1. orthorhombic Cs3FrI4 (space group Cmmm, no. 65): HSEsol volume 56.9 Å³/atom
2. wurtzite zinc selenide (space group P6_3mc, no. 186): rMS-RPBEl calculated min. direct gap 1.585 eV; vs experiment: band gap = 2.8 eV (wurtzite, 0 K, direct)
3. trigonal K2S2Sr (space group P-3m1, no. 164): rev-vdW-DF2 E_f -1.56 eV per atom
4. InBr2 (space group C2/m): LDA calculated bandgap energy 2.04 eV
5. cubic AgNi2Zn (space group Fm-3m, no. 225), under an applied pressure of 16 GPa: HISS volume 11.7 Å³/atom
6. tetragonal CaMgSe2 (space group P4/mmm, no. 123): r²SCAN calculated bandgap energy 1.92 eV
7. hexagonal beryllium oxide (space group P6_3/m, no. 176): HSE06 calculated bandgap energy 8.20 eV; vs experiment: BeO (wurtzite, P63mc): band gap = 10.59 eV
8. monoclinic CdHgSeTe (space group Cm, no. 8): PET-MAD-S 1.6 (machine-learned potential) compression modulus 42 GPa
9. tetragonal HgLi2MgSb2 (space group P-4m2, no. 115): SCAN (remark: doubtful: it includes the strain energy of another functional's geometry) E_f -0.47 eV per atom
10. monoclinic tetrafluoroethylene (space group P2_1/c, no. 14), under an applied pressure of 2 GPa: rVV10 (remark: without LO-TO splitting) highest phonon wavenumber at q = 0 (without LO–TO splitting) 1843 cm^-1
11. orthorhombic indium monosulfide (space group Pnnm, no. 58), under biaxial strain of -3% in the (010) plane: LDA (remark: doubtful: it relaxed to a cell whose proportions differ from the given one's by over 8%) volume 21.3 Å³/atom; vs experiment: unstrained InS (Pnnm): volume = 23.29 Å³/atom (diffraction)
12. trigonal Mn2Sb2Sr (space group P-3m1, no. 164), under biaxial strain of -1% in the (0001) plane: PBEsol (remark: not the ground state) total magnetic moment per atom 1.30 μB/atom